Computed values

Task: estimate the PET-OMat-S (machine-learned potential) result for antifluorite Rb₂Se (Fm3̄m, No. 225) (under 0.5 GPa).
Answer: volume per atom 43.2 Å3/atom
Experiment gives Rb2Se (Fm-3m) at ambient pressure a volume of 42.97 Å³/atom (diffraction).

Q: What does r²SCAN give for AuCu3-type LuPd₃?
A: The volume per atom is 16.6 Å3/atom.
In experiments on it, the volume is 16.35 Å³/atom (diffraction).

Task: estimate the Stillinger-Weber (force field) result for hawleyite (CdS) (under 4 GPa).
Answer: volume per atom 23.4 Å3/atom
Experiment gives CdS (F-43m) at ambient pressure a volume of 24.81 Å³/atom (diffraction).

Q: What does WC give for fcc La?
A: The volume per atom is 34.3 Å3/atom.
Experimentally, it has a volume of 37.03 Å³/atom (diffraction).

Task: estimate the PET-MAD-S 1.6 (machine-learned potential) result for BeZnSeTe (P3m1, No. 156) (under biaxial strain of -1.5% in the (0001) plane).
Answer: volume per atom 22.2 Å3/atom

Task: estimate the r2SCAN+rVV10 result for antifluorite Li₂Te (under 3 GPa).
Answer: volume per atom 20.8 Å3/atom
As measured, Li2Te (Fm-3m) at ambient pressure has a volume of 22.93 Å³/atom (diffraction).

Task: estimate the PBEsol result for AlBAs₂ (P4̄m2, No. 115).
Answer: volume per atom 18.0 Å3/atom

Task: estimate the PET-OMAD-S (machine-learned potential) result for B4SbP3 (P-43m).
Answer: volume per atom 12.9 Å3/atom

Q: What does PBE give for ScAlN2 (P-4m2) (+2% biaxial strain in the (001) plane)?
A: The volume per atom is 12.8 Å3/atom.

Q: What does PBEsol give for InB₂P₂As (P3m1, No. 156)?
A: The volume per atom is 16.1 Å3/atom.

Task: estimate the PBEsol result for Cr (Im3̄m, No. 229) (remark: doubtful).
Answer: volume per atom 11.1 Å3/atom
Experimentally, Cr (Im-3m) has a volume of 11.99 Å³/atom (diffraction).

Task: estimate the SevenNet-l3i5 (machine-learned potential) result for Sn2GeSi (P-4m2) (+1.2% biaxial strain in the (001) plane).
Answer: volume per atom 28.3 Å3/atom